Computed values

Formula, Symmetry, System, Functional, V/N [A^3/atom], measured
ScBN2, R3, -, PBE+D3(BJ), 12, -
SiSn, No. 160, -0.5% biaxial strain parallel to (0001), GGA-PBEsol, 27, -
AuCu3-type In3Sc, No. 221, -1.5% biaxial strain parallel to (111), PET-OMat-S (machine-learned potential), 23, unstrained In3Sc (Pm-3m): volume = 22.18 Å³/atom (diffraction)
lead titanium chromium oxide (Pb2TiCrO6), No. 123, -, PET-OMat-S (machine-learned potential), 12, -
AlGa2N3, Cc, -0.5% uniaxial strain along [100], PET-OMat-S (machine-learned potential), 11, -
rutile titanium dioxide, No. 136, -3% biaxial strain parallel to (100), optB86b-vdW, 10, unstrained TiO2 (P42/mnm): volume = 10.40 Å³/atom (diffraction)
zirconium aluminum arsenide (Zr10Al3As3), No. 189, -, SevenNet-0 (machine-learned potential), 20, -
tantalum niobium nitride (Ta2NbN3), No. 174, -, MACE-MPA-0 (machine-learned potential), 11, -
ε-gallium selenide, -, -, CHGNet 0.3.0+D3(BJ) (machine-learned potential), 24, volume = 24.14 Å³/atom (diffraction)
bismuth ruthenium aluminum oxide (Bi2RuAlO6), No. 123, -, PET-OMat-S (machine-learned potential), 12, -
Ga2S2Se, No. 164, -, rev-vdW-DF2, 23, -
SrAl2ZrO6, R32, -, MACE-MPA-0 (machine-learned potential), 11, -
Co4NiSi10, Immm, at 8 GPa, GFN1-xTB (tight binding), 13, -
TaSi4C5, No. 156, -, GFN1-xTB (tight binding), 12, -
lithium palladium antimonide (Li2PdSb), No. 216, -, GGA-PBEsol, 16, -
MgHgSeTe, No. 123, -, PET-OMat-S (machine-learned potential), 26, -
strontium zirconium titanium oxide (Sr2ZrTiO6), No. 38, -, GGA-PBE, 13, -
Ca3Pb intermetallic, No. 221, -1% biaxial strain parallel to (110), PET-OMat-S (machine-learned potential), 33, -
silver copper oxide (AgCuO2), No. 12, -1% biaxial strain parallel to (001), PBE+rVV10L, 12, unstrained AgCuO2 (R-3m): volume = 12.39 Å³/atom (diffraction)
Bh PtCo, -, -, GGA-PBE, 14, PtCo (P4/mmm): volume = 13.34 Å³/atom (diffraction)
ruthenium palladium silicide (RuPdSi4), No. 166, -, GGA-PBE, 16, -
hafnium zirconium sulfide (HfZrS4), No. 156, -, rev-vdW-DF2, 22, -
tantalum titanium silicide (Ta3TiSi8), No. 21, -1.2% strain applied along the [010] axis, WC, 14, -
molybdenum tantalum oxide (MoTa3O8), No. 8, under 6 GPa, r²SCAN, 13, -
Hg2SSe, No. 8, -, GGA-PBEsol, 27, -
AuAg7 intermetallic, No. 25, -, GFN1-xTB (tight binding), 19, -
Ge3Si3Sb8, No. 6, -, LDA, 32, -
potassium thallium telluride (KTlTe), No. 62, -, PET-MAD-S 1.6 (machine-learned potential), 38, -
lead tin titanium oxide (Pb2SnTiO6), No. 123, -, GGA-PBE, 13, -
strontium gallium arsenide (SrGa2As2), No. 14, -3% biaxial strain parallel to (001), MACE-MPA-0 (machine-learned potential), 24, -
lead nickel oxide (PbNi2O3), No. 65, under 6 GPa, r²SCAN, 13, -
AlGa3P4, P-43m, -, GGA-PBEsol, 20, -